| Formula | Symmetry | Case | Method | V/N [Å³ per atom] | lab value |
|---|---|---|---|---|---|
| Ta3SnGe5 | No. 5 | - | DFT-HSE06 | 16.7 | - |
| Ni2AgCuIn2 | No. 187 | - | DFT-r2SCAN | 15.3 | - |
| Ni3Sb | No. 194 | - | MACE-MPA-0 (machine-learned potential) | 12.9 | Ni3Sb (Pmmn): volume 13.02 Å³/atom (diffraction) |
| BaAg2AlSe4 | I222 | - | r²SCAN-L | 26.0 | - |
| CuCo2Al3 | I4/mmm | - | PET-OMat-S (machine-learned potential) | 12.1 | - |
| HfTa2TiO8 | P2/m | at 7.5 GPa | PET-OMat-S (machine-learned potential) | 11.6 | - |
| AgTlS2 | No. 38 | - | PET-OMat-S (machine-learned potential) | 26.6 | - |
| phosphorus pentoxide | No. 194 | - | HSE06+D3 | 14.9 | P2O5 (Pnma): volume 11.50 Å³/atom (233 K, diffraction) |
| In5AlP4Sb2 | Cm | +0.5% uniaxial strain along [010] | DFT-PBEsol | 27.5 | - |
| TaSTe | No. 216 | - | LAK | 26.0 | - |
| Ca5PdAg4 | P4/mmm | -0.5% uniaxial strain along [100] | DFT-r2SCAN | 24.3 | - |
| SrMg2Zn2 | No. 139 | - | PET-OMat-S (machine-learned potential) | 24.6 | - |
| RaHg2P2 | No. 164 | - | DFT-PBEsol | 25.9 | - |
| CdMnTe2 | No. 8 | -1% biaxial strain in the (001) plane | SevenNet-0 (machine-learned potential) | 33.8 | - |
| tetraarsenic trisulfide | No. 166 | - | r²SCAN+D3(BJ) | 21.0 | As4S3 (Pnma): volume 26.28 Å³/atom (diffraction) |
| NaCl-type strontium oxide | - | +3% biaxial strain in the (110) plane | PET-OMAD-S (machine-learned potential) | 17.5 | unstrained SrO (Fm-3m): volume 17.01 Å³/atom (diffraction) |
| La12CoAuIn4 | P-62m | - | DFT-PBEsol | 29.7 | - |
| ordered In0.2Al0.8Sb0.4As0.6 | No. 119 | - | DFT (LDA) | 25.7 | - |
| Pb9Sb8S21 | No. 15 | - | PET-OMat-S (machine-learned potential) | 27.5 | volume 25.10 Å³/atom (diffraction) |
| C5H10N2NiO8 | No. 2 | at 4 GPa | BEEF-vdW | 8.7 | C5H10N2NiO8 (P-1) at ambient pressure: volume 9.37 Å³/atom (200 K, diffraction) |
| AuBr3 | R-3m | - | PET-OMat-S (machine-learned potential) | 31.9 | AuBr3 (P21/c): volume 30.66 Å³/atom (diffraction) |
| TlAg2AuS2 | No. 15 | - | DFT-PBEsol | 24.1 | - |
| cesium silver bismuth bromide double perovskite | - | +2.4% biaxial strain in the (001) plane | DFT-PBEsol | 36.1 | - |
| Mn2IrCo2PtAl2 | No. 115 | - | DFT-r2SCAN | 13.0 | - |
| RbKInSb | No. 187 | - | SevenNet-l3i5 (machine-learned potential) | 40.3 | - |
| Rb2AuRhF6 | No. 225 | - | PET-MAD-S 1.6+D3(BJ) (machine-learned potential) | 16.7 | - |
| Ga2STe2 | No. 12 | - | rev-vdW-DF2 | 30.4 | - |
| RuPdSb | F-43m | - | PET-OMat-S (machine-learned potential) | 18.9 | - |
| bcc copper | - | - | DFT-r2SCAN | 11.5 | Cu (Fm-3m): volume 11.81 Å³/atom (diffraction) |
| ordered Mg0.5Zn0.5S0.75Se0.25 | No. 156 | - | PET-MAD-S 1.6 (machine-learned potential) | 22.0 | - |
| Ta6S | No. 2 | - | SevenNet-l3i5 (machine-learned potential) | 17.7 | volume 17.26 Å³/atom (diffraction) |
| In6AlSb7 | R3m | +1% uniaxial strain along [0001] | DFT-PBEsol | 34.1 | - |